Calculated properties

compound & space group & case & functional & remark & result & observed \\
\hline
hexagonal In$_2$Sb & P6$_3$/mmc & - & HSE06 & doubtful & near-Fermi-level density of states (DOS, window half-width ≈ 0.2 eV) 0.339 states/eV per atom & - \\
rhombohedral V$_2$WB$_6$ & R$\bar{3}$m & - & AM05 & - & cell volume per atom 8.0 Å3/atom & - \\
ZrTiS6 & Pm & +5.4% shear strain between [010] and [001] & HSE06+D3(BJ) & - & computed lowest direct bandgap 1.459 eV; strain energy 4.817 meV/atom; tangential stress 1.484 GPa & - \\
tetragonal LaVO4 & I41/amd & - & r2SCAN & - & bulk modulus 117 GPa & LaVO4 (I41/amd): bulk modulus = 93 GPa (nanostructure, high-pressure XRD) \\
hexagonal CsAgSe & P6$_3$/mmc & - & PBEsol & - & min. optical phonon freq. at Γ (imag. as negative) 40.48 cm⁻¹ & - \\
Hf3WCN3 & Amm2, no. 38 & - & PBEsol & - & near-Fermi-level density of states (DOS, window half-width ≈ 0.2 eV) 0.324 states/eV per atom & - \\
cubic Cu$_3$NiAl$_8$ & Pm$\bar{3}$m & cell parameters taken from NiPt$_3$Al$_8$ & r2SCAN & - & mean distance to the closest neighbouring atom 2.493 Å; average of the 8 shortest interatomic distances from the Cu site 2.547 Å & - \\
Ba2CaSnSe3S & Pm & - & r2SCAN & - & min. optical phonon freq. at Γ (imag. as negative) 30.91 cm⁻¹ & - \\